formula  space group  experiment  theory  volume per atom [Å3/atom]
GeHfO4  #149  GeHfO4 (I41/a): volume = 10.34 Å³/atom (diffraction)  DFT (PBEsol)  25.1